Simulation summary

According to rev-vdW-DF2, Bi₄Te₄SO (space group P2/m, monoclinic) has a mass density of 7.829 g cm⁻³, an average distance from each atom to its closest neighbor of 2.894 Å, an a of 7.222 Å, a unit-cell parameter b of 4.182 Å, a c of 10.06 Å and a conventional unit-cell parameter β of 103.3 degrees.
At the GGA-PBEsol level, GaAlSbP (space group Pm, monoclinic) shows a mass density of 4.259 g cm⁻³, an average distance from each atom to its closest neighbor of 2.462 Å, an a of 7.104 Å, a unit-cell parameter b of 4.094 Å, a c of 13.57 Å and a conventional unit-cell parameter β of 99.83 degrees.
According to HSE, Cd₄ZnHgSe₅Te (space group Cm, monoclinic) has a mass density of 5.897 g cm⁻³, an average distance from each atom to its closest neighbor of 2.618 Å, an a of 16.11 Å, a unit-cell parameter b of 4.338 Å, a c of 10.36 Å and a conventional unit-cell parameter β of 105.6 degrees.
According to r²SCAN, Zn₄Sn₂SiGeN₈ (space group Pm, monoclinic) has a mass density of 6.123 g cm⁻³, an average distance from each atom to its closest neighbor of 1.894 Å, an a of 5.300 Å, a unit-cell parameter b of 6.425 Å, a c of 5.668 Å and a conventional unit-cell parameter β of 90.11 degrees.
According to r²SCAN, Ti₂Ta₂Co₃RuAl₈ (space group Fmm2, orthorhombic) has a mass density of 6.695 g cm⁻³, an average distance from each atom to its closest neighbor of 2.584 Å, an a of 7.745 Å, a unit-cell parameter b of 7.781 Å, a c of 15.66 Å and a mean Co–neighbor distance (12 nearest neighbors) of 2.614 Å.
At the r²SCAN level, MnVCrWO₈ (space group Cmm2, orthorhombic) shows a mass density of 6.260 g cm⁻³, an average distance from each atom to its closest neighbor of 1.899 Å, a mean Cr–neighbor distance (6 nearest neighbors) of 1.973 Å and a mean V–neighbor distance (6 nearest neighbors) of 1.928 Å.
At the HSE level, strontium indium aluminum telluride (SrInAlTe₄) (space group P4/nbm, tetragonal) shows a mass density of 4.946 g cm⁻³, an average distance from each atom to its closest neighbor of 2.786 Å, an a of 8.404 Å, a c of 7.035 Å and a mean Sr–neighbor distance (8 nearest neighbors) of 3.502 Å.
According to r²SCAN, SrSb₂O₆ (strontium metaantimonate) (space group C2/m, monoclinic) has a mass density of 5.238 g cm⁻³, an average distance from each atom to its closest neighbor of 2.005 Å, an a of 10.03 Å, a unit-cell parameter b of 3.979 Å, a c of 7.650 Å and a conventional unit-cell parameter β of 117.5 degrees.
According to GGA-PBEsol, magnesium cadmium mercury selenide (MgCd₃Hg₄Se₈) (space group C2, monoclinic) has a mass density of 7.303 g cm⁻³, an average distance from each atom to its closest neighbor of 2.539 Å, an a of 26.13 Å, a unit-cell parameter b of 4.433 Å, a c of 7.078 Å and a conventional unit-cell parameter β of 95.08 degrees.
According to r²SCAN, Sn₂GeSi₃N₈ (space group Cc, monoclinic) has a mass density of 4.743 g cm⁻³, an average distance from each atom to its closest neighbor of 1.780 Å, an a of 8.336 Å, a unit-cell parameter b of 14.32 Å, a c of 5.942 Å and a conventional unit-cell parameter β of 91.48 degrees.
At the r²SCAN level, titanium chromium phosphide (TiCrP) (space group P-62m, hexagonal) shows a mass density of 5.734 g cm⁻³, an average distance from each atom to its closest neighbor of 2.395 Å, an a of 6.378 Å, a c of 3.227 Å and a mean Ti–neighbor distance (11 nearest neighbors) of 2.654 Å. In the lab, TiCrP (P-62m) shows a = 6.4, c = 3.29 Å (diffraction).
According to r²SCAN, SrPd₂As₂P₂ (space group Immm, orthorhombic) has a mass density of 5.718 g cm⁻³, an average distance from each atom to its closest neighbor of 2.469 Å, an a of 5.732 Å, a unit-cell parameter b of 7.101 Å, a c of 7.309 Å and a mean P–neighbor distance (4 nearest neighbors) of 2.339 Å.
According to r²SCAN, Sc6SnGeN (space group F-43m) has a mass density of 4.530 g cm⁻³, an average distance from each atom to its closest neighbor of 2.395 Å, an a of 8.865 Å, a mean Sn–neighbor distance (12 nearest neighbors) of 3.134 Å and a mean Ge–neighbor distance (12 nearest neighbors) of 3.134 Å.
At the GGA-PBEsol level, V₈CrW₃ intermetallic (space group C2/m, monoclinic) shows a mass density of 10.36 g cm⁻³, an average distance from each atom to its closest neighbor of 2.537 Å, an a of 8.627 Å, a unit-cell parameter b of 6.007 Å, a c of 6.613 Å and a conventional unit-cell parameter β of 108.9 degrees.
At the GGA-PBEsol level, YHo2Cs3Se6 (space group C2/m) (remark: not the ground state) shows a mass density of 5.723 g cm⁻³, an average distance from each atom to its closest neighbor of 3.029 Å, an a of 7.264 Å, a unit-cell parameter b of 12.58 Å, a c of 8.549 Å and a conventional unit-cell parameter β of 106.5 degrees.
At the r²SCAN level, Cu₂Zn₃HgB₂Se₈ (space group C2, monoclinic) shows a mass density of 6.000 g cm⁻³, an average distance from each atom to its closest neighbor of 2.230 Å, an a of 7.842 Å, a unit-cell parameter b of 10.59 Å, a c of 7.843 Å and a conventional unit-cell parameter β of 90.00 degrees.
At the r²SCAN level, Cs₂Mg₂Zn₆AsP₅ (space group Fmm2, orthorhombic) shows a mass density of 4.300 g cm⁻³, an average distance from each atom to its closest neighbor of 2.607 Å, an a of 8.194 Å, a unit-cell parameter b of 8.393 Å, a c of 21.03 Å and a mean As–neighbor distance (4 nearest neighbors) of 2.629 Å.
At the r²SCAN level, Pb₄SeTe₂S (space group Cmmm, orthorhombic) shows a mass density of 7.823 g cm⁻³, an average distance from each atom to its closest neighbor of 3.129 Å, an a of 8.949 Å, a unit-cell parameter b of 12.66 Å, a c of 4.477 Å and a mean Te–neighbor distance (6 nearest neighbors) of 3.166 Å.
According to r²SCAN, cadmium tungsten selenide (CdWSe₄) (space group Pnc2, orthorhombic) has a mass density of 7.173 g cm⁻³, an average distance from each atom to its closest neighbor of 2.519 Å, an a of 6.925 Å, a unit-cell parameter b of 5.556 Å, a c of 7.366 Å and a mean Cd–neighbor distance (6 nearest neighbors) of 2.773 Å.
According to HSE, Be3HgTe2S2 (space group Cmm2) has a mass density of 5.431 g cm⁻³, an average distance from each atom to its closest neighbor of 2.295 Å, an a of 7.773 Å, a unit-cell parameter b of 7.848 Å, a c of 5.484 Å and a mean Te–neighbor distance (4 nearest neighbors) of 2.503 Å.
At the HSE level, CuAg₃Zn₂Si₂S₈ (space group C2, monoclinic) shows a mass density of 4.240 g cm⁻³, an average distance from each atom to its closest neighbor of 2.253 Å, an a of 7.979 Å, a unit-cell parameter b of 10.21 Å, a c of 7.984 Å and a conventional unit-cell parameter β of 90.10 degrees.
At the r²SCAN level, copper silver zinc oxide (Cu₂Ag₄ZnO₈) (space group I4/mmm, tetragonal) shows a mass density of 5.813 g cm⁻³, an average distance from each atom to its closest neighbor of 1.951 Å, an a of 6.593 Å, a c of 9.883 Å, a mean Cu–neighbor distance (4 nearest neighbors) of 1.873 Å and a mean Ag–neighbor distance (4 nearest neighbors) of 2.066 Å.
According to r²SCAN, Mg₃Y₂CuAu intermetallic (space group Amm2, orthorhombic) has a mass density of 5.218 g cm⁻³, an average distance from each atom to its closest neighbor of 2.881 Å, an a of 3.547 Å, a unit-cell parameter b of 4.451 Å, a c of 20.61 Å and a mean Cu–neighbor distance (9 nearest neighbors) of 2.890 Å.
According to r²SCAN, lanthanum palladium platinum silicide (La₂PdPtSi₂) (space group Pc, monoclinic) has a mass density of 7.882 g cm⁻³, an average distance from each atom to its closest neighbor of 2.693 Å, an a of 6.047 Å, a unit-cell parameter b of 6.044 Å, a c of 7.924 Å and a conventional unit-cell parameter β of 112.4 degrees.
According to r²SCAN, Ni₄PdSn intermetallic (space group P-1, triclinic) has a mass density of 10.04 g cm⁻³, an average distance from each atom to its closest neighbor of 2.552 Å and a mean Pd–neighbor distance (12 nearest neighbors) of 2.614 Å.
At the HSE06+D3 level, In₂AlGa₃Te₅Se (space group Cm, monoclinic) shows a mass density of 5.187 g cm⁻³, an average distance from each atom to its closest neighbor of 2.607 Å, an a of 17.83 Å, a unit-cell parameter b of 4.107 Å, a c of 10.68 Å and a conventional unit-cell parameter β of 104.4 degrees.
At the r²SCAN level, strontium lead telluride (SrPbTe₂) (space group P-31m, trigonal) shows a mass density of 6.185 g cm⁻³, an average distance from each atom to its closest neighbor of 3.327 Å, an a of 8.034 Å, a c of 7.925 Å, a mean Sr–neighbor distance (6 nearest neighbors) of 3.334 Å and a mean Pb–neighbor distance (6 nearest neighbors) of 3.328 Å.
At the r²SCAN level, Y₂Ga₆As₃N₅ (space group Amm2, orthorhombic) shows a mass density of 5.679 g cm⁻³, an average distance from each atom to its closest neighbor of 2.117 Å, an a of 7.877 Å, a unit-cell parameter b of 6.990 Å, a c of 9.463 Å and a mean N–neighbor distance (3 nearest neighbors) of 1.999 Å.
At the r²SCAN level, SnO2 (space group I41/amd) shows a mass density of 2.898 g cm⁻³, an average distance from each atom to its closest neighbor of 1.914 Å and a mean Sn–neighbor distance (4 nearest neighbors) of 1.914 Å. As measured, SnO2 (P42/mnm) has a density of 6.95 g/cm³ (298 K).
According to r²SCAN, Ti₄SiC₂ (space group Cmcm, orthorhombic) has a mass density of 4.552 g cm⁻³, an average distance from each atom to its closest neighbor of 2.185 Å, an a of 3.141 Å, a unit-cell parameter b of 10.38 Å, a c of 10.90 Å and a mean C–neighbor distance (6 nearest neighbors) of 2.148 Å.
According to HSE, Zn₃CdGe₄N₈ (space group P1, triclinic) has a mass density of 6.250 g cm⁻³, an average distance from each atom to its closest neighbor of 1.908 Å, an a of 5.245 Å, a unit-cell parameter b of 5.500 Å, a c of 6.551 Å and a mean Zn–neighbor distance (4 nearest neighbors) of 2.068 Å.
At the r²SCAN level, Ba₅SrLa₂In₈ intermetallic (space group I4/mmm, tetragonal) shows a mass density of 5.676 g cm⁻³, an average distance from each atom to its closest neighbor of 3.540 Å, an a of 5.886 Å, a c of 33.29 Å, a mean Sr–neighbor distance (8 nearest neighbors) of 3.564 Å and a mean Ba–neighbor distance (8 nearest neighbors) of 3.696 Å.